hexagonal BiInSc₄N₂ (P-6m2, #187) | BEEF-vdW (remark: doubtful: it includes the strain energy of another functional's geometry) | enthalpy of formation: -1.12 eV atom⁻¹
cubic Mn₈Be₆Si₆O₂₄SeS (P23, #195) | HSE06 (remark: not the ground state) | calculated band gap Eg: 3.98 eV
Ga3BN3P (P3m1), neutral Ga vacancy (site 3 of 3), 32-atom cell | r2SCAN | mean outward relaxation of the nearest neighbours around the defect: 0.148 angstrom | displacement d_max of the most displaced host atom: 0.170 angstrom
tetragonal Ga₂AuPt₂ (100) surface (P4/mbm, #127), d_slab = 3.7 Å | r2SCAN (remark: doubtful) | electron work function: 4.83 eV
orthorhombic Rh₅Mg₂B₄ (Fmmm, #69) | HSE06 | density of states within about 0.4 eV of the Fermi energy: 0.226 states/eV per atom
2H-silver aluminum oxide (10-10) surface, d_slab = 10.0 Å | HSE06 | conduction band minimum below the vacuum level: 3.39 eV
tetragonal Ti₂CO (I4₁/amd, #141), P_C center, 1 of 8 replaced | LDA | density of states within about 0.4 eV of the Fermi energy: 0.410 states/eV per atom
hexagonal CuF₃ (copper(III) fluoride) (P6₃22, #182), neutral Oᵢ center, 24-atom supercell | LDA (remark: doubtful) | calculated ε(lowest unoccupied) − ε(highest occupied): 0.000 eV
Hf4IrPd (P4/mcc), Pt substituting for Pd, 1 in 4 | TM | density of states within about 0.4 eV of the Fermi energy: 1.111 states/eV per atom
rock-salt neptunium arsenide | PET-OMat-S (machine-learned potential) | atomic volume: 24.8 Å³ per atom [observed: volume = 24.67 Å³/atom (diffraction)]
tetragonal InK₄Br₅ (001) surface (I4/m, #87), d_slab = 6.5 Å | r2SCAN | conduction band minimum below the vacuum level: 1.00 eV
monoclinic Zr₅N₅O₂ (C2/m, #12), neutral Va_N center (4-fold site), 36-atom supercell | r2SCAN | mean outward relaxation of the nearest neighbours around the defect: 0.085 angstrom | displacement d_max of the most displaced host atom: 0.090 angstrom
cubic AlCoMn₂ (F-43m, #216), Hf_Mn center (next to 4 Co and 4 Mn), 1 of 16 replaced | r2SCAN+rVV10 | total magnetic moment per cell: 61 Bohr magnetons | maximum spin magnetic moment on a single atom: 3.734 Bohr magnetons
orthorhombic Nb₄Ti₄Ta (Fmm2, #42) | r2SCAN | ρ: 7.809 g/cm3 | mean nearest-neighbour distance: 2.772 angstrom | unit cell dimension a: 4.621 angstrom | length of lattice vector b: 14.00 angstrom | unit-cell edge length c: 9.785 angstrom | average distance from Ta to its 8 nearest neighbors: 2.827 angstrom
Cs2CaClI3 (Immm), (010) surface, 6.0 Å film | HSEsol | conduction band minimum below the vacuum level: 1.47 eV
orthorhombic Cu₃Ni (001) surface (Pmmn, #59), d_slab = 17.2 Å | BEEF-vdW | density of states within about 0.2 eV of the Fermi energy: 0.427 states/eV per atom
tetragonal AlZnZr₂ (100) surface (I4/mmm, #139), d_slab = 4.3 Å | PET-OMat-S (machine-learned potential) | E_surf: 1.42 J m⁻²
Sn₂GeS₂Se₄, Bi_Sn center in a sheet, with 25% bismuth | PBEsol+D3(BJ) (remark: doubtful) | total magnetic moment per cell: 0.313 Bohr magnetons | maximum spin magnetic moment on a single atom: 0.051 Bohr magnetons
Ti3Ta4NbC4 (P3m1), W substituting for Nb, 1 in 4 | HSE12s | density of states within about 0.4 eV of the Fermi energy: 0.445 states/eV per atom
trigonal Al₆In₂P₅As₃ (P3m1, #156), neutral Va_P center (site 3 of 5), 48-atom supercell | r2SCAN+rVV10 (remark: doubtful) | total magnetic moment per cell: 0.903 Bohr magnetons
hexagonal InCuSc (P6₃/mmc, #194), neutral Va_In center, 36 atoms per supercell, pure elements as reference | r2SCAN+SOC (remark: doubtful: it includes the strain energy of another functional's geometry) | formation energy: 2.26 eV
tetragonal AlMg₂NaSe₄ (100) surface (I-42m, #121), d_slab = 9.4 Å | r2SCAN | E_surf: 0.68 J m⁻²
MgLa2Pd3As4 (P-4m2), Cd substituting for Mg, 1 in 4 | MACE-MPA-0 (machine-learned potential) | substitution energy: 0.93 eV
monoclinic GaAl₃In₆P₁₀ (C2, #5) | HSE06 | calculated band gap Eg: 2.05 eV